Computed values

CoF₆K₂Pt in P4/m by r2SCAN linear response, mean field => T_N^MFA (linear response) 615 K
YPtAs in P63/mmc by DFT (r2SCAN) => theoretical density 9.84 g/cc, E_hull (compound itself excluded from the hull) -28 meV/atom, atomisation energy per atom 5.60 eV/atom, density of states at the Fermi level 0.23 per eV per atom
Nb₂C₂H in P6₃/mmc by DFT (r2SCAN) => rigidity modulus 160 GPa, E-modulus 406 GPa
half-Heusler HfPbPt in F4̄3m by r2SCAN+rVV10 => theoretical density 14.65 g/cc, E_hull (compound itself excluded from the hull) 28 meV/atom, atomisation energy per atom 6.08 eV/atom
BaNaP in P6₃/mmc by r2SCAN+rVV10 => magnetic moment per atom 0.00 μB per atom
TmHf5NiTe2 in Amm2 by DFT (r2SCAN) => theoretical density 12.08 g/cc, E_hull (compound itself excluded from the hull) 100 meV/atom, density of states at the Fermi level 0.57 per eV per atom
BeOsSi in I4mm by DFT (PBE) => computed direct gap E_g^dir 1.46 eV
Y2NiMnO6 in P21/c by r2SCAN+U => largest local moment 2.71 μB, μ_0M_s 0.54 T, energy of the lowest non-ferromagnetic order relative to the ferromagnetic state 13 meV per magnetic atom [measured: ordered moment 3.12 μB (for Mn, 10 K, neutron powder diffraction), saturation moment per atom 0.485 μB (polycrystal, magnetisation at 5 K and 5 T)]
CoMnO₆SrTh in P1̄ by r2SCAN+U => mean atomic volume 11.8 Å³ per atom
CrO₆V₅ in R3̄m by r2SCAN+U => computed VBM–CBM gap 0.00 eV
I₆Na₂Po in P3̄1m by hybrid DFT (HSE06) => computed direct gap E_g^dir 2.55 eV
AlLi₆P₃ in Imm2 by LAK => computed direct gap E_g^dir 1.87 eV
C₂Nb₄Te₃ in P6̄m2 by DFT (PBE) => theoretical density 7.20 g/cc, E_hull (compound itself excluded from the hull) 72 meV/atom, atomisation energy per atom 6.13 eV/atom, density of states at the Fermi level 0.69 per eV per atom
Na4PdAuH4 in P4/mmm by DFT (r2SCAN) => magnetic moment per atom 0.00 μB per atom
CMn₄ in Pm3̄m by DFT (r2SCAN) => largest local moment 4.33 μB, μ_0M_s 1.00 T, absolute value of the spin polarization at E_F 22 %, energy of the lowest non-ferromagnetic order relative to the ferromagnetic state -228 meV per magnetic atom
Cd₂Mn₃O₈ in C2/m by DFT (PBEsol) => theoretical density 5.97 g/cc
F₅FeK in P4/mmm by r2SCAN+U => mean atomic volume 15.8 Å³ per atom
Br₆CsRb₂Y in P2₁ by r2SCAN+rVV10 => magnetic moment per atom 0.00 μB per atom
B₃Cr₃O₉Y in R32 by DFT (PBE) => theoretical density 3.56 g/cc, E_hull (compound itself excluded from the hull) 125 meV/atom, atomisation energy per atom 6.17 eV/atom
I₆MoRb in P2₁/m by r2SCAN+rVV10 => theoretical density 4.61 g/cc, E_hull (compound itself excluded from the hull) 52 meV/atom, atomisation energy per atom 2.53 eV/atom
Ca₃Li₄N₆Si₂ in P1̄ by DFT (r2SCAN) => mean atomic volume 11.1 Å³ per atom
As₂Mn in I4/mcm by DFT (r2SCAN) => mean atomic volume 15.6 Å³ per atom
Co₃LaSi₂ in Imma by DFT (r2SCAN) => ΔH_f -0.51 eV/atom
lithium pertechnetate (LiTcO₄) in P2/c by DFT (r2SCAN) => magnetic moment per atom 0.00 μB per atom
ZrBrCl in C2/m by r2SCAN+rVV10 => magnetic moment per atom 0.00 μB per atom
KTb2NiO5 in Pnma, double counting: following, kelvin: 600 by PBEsol+DMFT at 600 K (remark: 4f levels left out) => magnetic-ion contribution to the states at the poorer edge of that gap 43 %
HP-Bi2O3 in P31c by DFT (PBE) => ΔH_f -1.15 eV/atom [measured: Bi2O3 (P21/c): formation enthalpy -1.19 eV/atom]
CeCs₂O₃ in Cmc2₁ by DFT (r2SCAN) => theoretical density 5.22 g/cc, E_hull (compound itself excluded from the hull) -37 meV/atom, atomisation energy per atom 4.83 eV/atom
Cs₂S₂Sb in C2/m by r2SCAN+rVV10 => mean atomic volume 40.4 Å³ per atom
CuRb₂S₄Ta in Fddd by DD-r2SCANH with spin-orbit coupling => computed VBM–CBM gap 4.28 eV
Bi2CoRhO6 in C2/m by DFT (r2SCAN) => theoretical density 8.33 g/cc, E_hull (compound itself excluded from the hull) 84 meV/atom, atomisation energy per atom 4.31 eV/atom
Fe₂O(SO₄)₂(OH)·H₂O in P1 by r2SCAN+U => mean atomic volume 11.9 Å³ per atom